First-principles data

| Crystal | Space group | Case | Theory | Result | lab value |
|---|---|---|---|---|---|
| CsNa₂NbO₄ | I-42m, no. 121 | - | HSE06 hybrid DFT | theoretical direct gap Eg,dir 5.460 eV | - |
| Al₂B₂P₃As | P3m1, no. 156 | - | HISS+SOC | theoretical direct gap Eg,dir 1.356 eV | - |
| Li2O | Pnma | +1.5% uniaxial strain along [001] | HSE06 hybrid DFT | theoretical direct gap Eg,dir 7.395 eV; strain energy 0.470 meV per atom; axial stress under uniaxial loading (tensile positive) 1.989 GPa | - |
| ZrTiO₄ (zirconium titanate) | P-42₁m, no. 113 | - | DFT-LDA | theoretical direct gap Eg,dir 2.437 eV | ZrTiO4 (alloy, Pbcn): band gap = 3.65 eV (diffuse reflectance at room temperature) |